Computed values

crystal & symmetry & system & measured & theory & result \\
\hline
Li2LaAlO4 & I-42m, #121 & - & - & DFT-r2SCAN & average electron effective mass 1.00 m_e \\
Sb2CrO2S3 & I4/mmm, #139 & - & - & DFT-PBEsol & heat of formation -0.7 eV per atom \\
3R-MoSe2 & R3m, #160 & uniaxial strain ε = -1% along [11-20] & - & DFT (LDA) & average volume per atom 20 Å3/atom \\
orthorhombic LaScO3 & Pnma, #62 & uniaxial strain ε = -1.2% along [010] & unstrained LaScO3 (Pnma): band gap = 6.0 eV (onset of optical conductivity) & DD-RSH-CAM & computed lowest direct band-gap energy E_dir 7.316 eV \\